First-principles data

Cu₂Ga₇Sr₃ in #12, Mn-on-Cu substitution (Mn_Cu), 1 in 6 by r²SCAN -> a 9.841 Å, b-axis length 5.683 Å, unit cell dimension c 9.292 Å, average distance from the impurity site to the 6 nearest atoms 2.642 Å, relative change in volume per atom 0.776 %
yttrium indium oxide in #185, Gd-on-Y substitution (Gd_Y) (site 2 of 2), 1 in 6 by GGA-PBEsol -> a 6.281 Å, unit cell dimension c 12.23 Å, average distance from the impurity site to the 7 nearest atoms 2.369 Å, relative change in volume per atom 0.443 %
MoTa₂(110) surface in #139, 11.3 Å film by HSE -> electronic density of states near the Fermi level (within about 0.2 eV) 0.625 states/eV per atom
CuNb2O6 in P-1, (100) surface, 3.6 Å film by PBEsol+SOC (remark: not the ground state) -> net magnetic moment μ 0.1 μB per atom
Cs₂I₃K in #164 by r²SCAN+SOC (remark: doubtful: it includes the strain energy of another functional's geometry) -> formation energy per atom -1.9 eV per atom
C₂FKO₆Pb₂ in #194, nanosheet, 2 layers by r²SCAN+rVV10 -> calculated Eg^dir 3.558 eV [experiment: bulk C2FKO6Pb2 (P63/mmc): band gap 3.9 eV (UV-vis absorption edge)]
TeO3 in C2/m, sheet, 3 layers by N12-SX -> CBM depth below vacuum 6.1 eV
CrN₃TiZr(110) surface in #107, 8.7 Å film by BEEF-vdW (remark: doubtful: it includes the strain energy of another functional's geometry) -> surface energy γ 1.1 J/m²
F₂O₆P₂Ti in #147, nanosheet, 1 layer by HSEsol -> calculated bandgap 4.9 eV
Ag₂Cu₃ in #129 by PET-OMAD-S (machine-learned potential) -> lowest Γ-point phonon frequency excluding acoustic modes (imaginary reported as negative) 52.05 1/cm
Au₃HfHgLi in #8 by r²SCAN -> volume 18 A^3/atom
Cd₃S₅Zn₂ in #44 by HSE -> calculated maximum bandgap in the neighbourhood of the Fermi energy 2.450 eV, calculated energy of the lowest unoccupied state relative to the highest occupied state 2.450 eV
AsNSr₂Zn in #11 by r²SCAN -> volume 23 A^3/atom
chalcopyrite silver aluminum telluride, Ru-on-Ag substitution (Ru_Ag), 25% Ru by r²SCAN -> a 6.375 Å, unit cell dimension c 11.78 Å, average distance from the impurity site to the 4 nearest atoms 2.588 Å, relative change in volume per atom -2.661 %
LiY in #65 by HSE -> calculated bandgap 0.0 eV
PtAl3 in Pnma, (100) surface, 13.7 Å film by r²SCAN -> work function Φ 4.3 eV
CoPtZn₂ in #123, Ni-on-Zn substitution (Ni_Zn), 1 in 16 by r²SCAN -> electronic density of states near the Fermi level (within about 0.4 eV) 0.337 states/eV per atom, near-EF spin polarization -26.45 %, M_tot per cell 13.17 Bohr magnetons, maximum site-projected spin moment 1.755 Bohr magnetons
Ti2NbB4 in Immm, neutral Nb vacancy, 35-atom cell, from the pure elements by PET-OMat-S (machine-learned potential) -> energy of formation 4.6 eV
Cu₂SiTe₃ in #43 by r²SCAN -> harmonic average of the effective mass of holes over crystal directions 0.166 m₀
YLuBi2O8 in C2 by r²SCAN -> formation energy per atom -2.2 eV per atom
NiP₂W(10-10) surface in #194, 14.4 Å film by BEEF-vdW -> work function Φ 5.3 eV
MoNNb(100) surface in #129, 9.2 Å film by GGA-PBEsol -> work function Φ 3.9 eV
Ni24CrGe11 in P-62m by r²SCAN+rVV10 -> electronic density of states near the Fermi level (within about 0.4 eV) 0.600 states/eV per atom, near-EF spin polarization 6.51 %, maximum site-projected spin moment 2.962 Bohr magnetons
CdHgMgTe₄Zn in #82 by HSE -> average electron effective mass 0.11 m₀
AgSrTe₃V in #11 by r²SCAN -> a 8.315 Å, b-axis length 4.268 Å, unit cell dimension c 9.854 Å, crystallographic density Dx 6.203 g/cc, mean nearest-neighbour distance 2.885 Å, conventional unit-cell parameter β 105.6 °
Ag₂Sn in #189, Cd-on-Ag substitution (Cd_Ag) (13-fold site), 1 in 18 by GGA-PBEsol -> substitutional energy 0.2 eV
Co₄S₅Se₃ in #146 by GGA-PBEsol -> electronic density of states near the Fermi level (within about 0.4 eV) 0.727 states/eV per atom, enthalpy of mixing ΔH_mix from the Pa-3 end members CoS₂ and CoSe₂ 19.16 meV per atom
MnRh₂Sb(100) surface in #139, 8.2 Å film by HSE (remark: doubtful: it includes the strain energy of another functional's geometry) -> surface energy γ 1.4 J/m²
TeSe2 in C2, sheet, 3 layers by DFT-LDA -> harmonic average of the effective mass of holes over crystal directions 0.462 m₀
NiS₄Zr₂ in #8, neutral vacant Zr site (Va_Zr) (7-fold site), 35-atom cell by r²SCAN -> calculated maximum bandgap in the neighbourhood of the Fermi energy 0.326 eV, calculated energy of the lowest unoccupied state relative to the highest occupied state 0.000 eV
Hf2S in P-3m1, (11-20) surface, 5.1 Å film by GGA-PBEsol -> surface energy γ 1.8 J/m²
D022 vanadium trialuminide in #139, Zn-on-vanadium substitution (Zn_V), 1 in 9 by r²SCAN -> a 3.781 Å, unit cell dimension c 8.175 Å, average distance from the impurity site to the 12 nearest atoms 2.782 Å, relative change in volume per atom 1.143 %